FeNbSe4 (Cm) (-1% biaxial strain in the (100) plane) was studied in PBE+D3(BJ), where its lattice parameter a equals 12.74 Å, its lattice parameter b equals 3.343 Å, its length of lattice vector c equals 5.515 Å, its calculated density equals 6.641 g/cm3, its mean nearest-neighbour distance equals 2.434 Å and its smallest first-neighbour distance of iron equals 2.407 Å.
Within r²SCAN+D3(BJ)-ATM, beta-diniobium nitride (-2.4% isotropic strain within the (0001) plane) is found to have a N(E) within ~0.2 eV of E$_F$ of 0.351 states/eV per atom.
Within GFN1-xTB (tight binding), cubic ordered Si$_{0.125}$Ge$_{0.875}$ (P$\bar{4}$3m) (-0.8% isotropic strain within the (111) plane) is found to have a cell volume per atom of 24 Å^3/atom.
Within MACE-MPA-0+D3(BJ) (machine-learned potential), Ti<sub>2</sub>N<sub>2</sub>ClBr (Pmm2) (-1.5% isotropic strain within the (001) plane) (remark: without LO-TO splitting) is found to have a highest-frequency Γ mode without LO–TO splitting of 629 1/cm.
Within PET-OMAD-S (machine-learned potential), hexagonal thallium monoselenide (P6$_3$/mmc) (+0.5% isotropic strain within the (0001) plane) is found to have a cell volume per atom of 32 Å^3/atom. When unstrained TlSe (I4/mcm) is measured, the volume is 28.02 Å³/atom (diffraction).
SrCaRu2O6 (I-42m) (-0.8% biaxial strain in the (001) plane) was studied in GGA-PBEsol, where its N(E) within ~0.2 eV of E$_F$ equals 0.539 states/eV per atom, its spin polarization near E$_F$ equals -22.49 %, its maximum spin magnetic moment on a single atom equals 0.886 μ_B, its strain energy equals 1.396 meV/atom and its half-trace of the in-plane stress tensor (compression negative) equals -2.506 GPa.
wurtzite cadmium selenide was studied in PET-OMat-S (machine-learned potential), where its cell volume per atom equals 30 Å^3/atom. Experimentally, it has a volume of 28.05 Å³/atom (diffraction).
Within PBE+D3(BJ), monoclinic silver telluride is found to have a calculated E$_{gap}$ of 0.0 eV. In experiments on it, the band gap is 0.1 eV (α, monoclinic).
trigonal ordered GaSe$_{0.625}$S$_{0.375}$ (P3m1) was studied in PBE+D3 (remark: doubtful: it includes the strain energy of another functional's geometry), where its formation energy per atom equals -0.7 eV per atom.
monoclinic Ga$_2$Al$_2$As$_3$Bi (Pm) (-1% [100] uniaxial strain) was studied in PET-MAD-S 1.6+D3(BJ) (machine-learned potential), where its cell volume per atom equals 25 Å^3/atom.
Sc7AlN8 (C2/m) (+1% uniaxial strain along [010]) was studied in GGA-PBEsol, where its cell volume per atom equals 11 Å^3/atom.
Within GGA-PBE, orthorhombic Hf$_3$Ni$_2$Si$_3$ (Cmcm) (+3.6% isotropic strain within the (100) plane) is found to have a calculated E$_{gap}$ of 0.0 eV.